PBEsol predicts that cubic barium lead fluoride Ba$_3$PbF$_8$ (Pm-3m) (remark: doubtful) has an atomic volume of 19 Å³/atom.

When unstrained Al (Fm-3m) is measured, the volume is 16.41 Å³/atom (diffraction). EAM (force field) gives fcc aluminum (biaxially strained by -0.75% in the (001) plane) an atomic volume of 16 Å³/atom.

As measured, MgAgSb (I-4c2) at ambient pressure has a volume of 22.27 Å³/atom (diffraction). LDA gives cubic MgAgSb (magnesium silver antimonide) (F-43m) (at 6 GPa) an atomic volume of 20 Å³/atom.

PET-MAD-S 1.6+D3(BJ) (machine-learned potential) gives half-Heusler HfPtGe (F-43m) (+1.6% uniaxial strain along [001]) an atomic volume of 19 Å³/atom.